Calculated properties

compound & space group & case & experimental value & theory & result \\
\hline
alpha-quartz silicon(IV) oxide & P3$_{2}$21, no. 154 & -1.5% biaxial strain in the (11-20) plane & unstrained SiO2 (quartz, P3121): band gap = 9.0 eV (approximate) & HSE03 & calculated band gap E$_{g}$ 7.51 eV \\
Co$_{5}$NiSi$_{3}$ & Amm2, no. 38 & - & - & LDA & magnetization M 0.31 μ_B/atom \\
AuBr & P42/ncm & - & volume = 28.02 Å³/atom (diffraction) & PBE+D3(BJ) & average volume per atom 27.3 Å³/atom \\
GeMg$_{2}$O$_{6}$Sn & R3, no. 146 & - & - & GGA-PBE & a 5.176 Å; unit-cell parameter c 14.03 Å; theoretical density 5.139 g/cm³; ⟨d$_{NN}$⟩ 1.977 Å; distance from germanium to the closest atom in its first coordination shell 1.903 Å; longest Ge–X distance (X = first-shell neighbor) 1.997 Å \\